First-principles data

Formula & Space group & Functional & Remark & Magnetization M [μ_B/atom] & measured \\
\hline
MnCo$_3$B$_4$ & Pm, no. 6 & r²SCAN & - & 0.28 & Co0.75Mn0.25B (alloy, Pnma): saturation moment per atom 0.2646 μB (VSM) \\
Fe$_2$NiPt & I4/mmm, no. 139 & r²SCAN & the magnetic order is undecided & 1.76 & - \\
TaCrB$_2$ & Cmcm, no. 63 & r²SCAN & - & 0.00 & - \\
ThZnAsN & P4/nmm & r2SCAN+rVV10 & - & 0.00 & - \\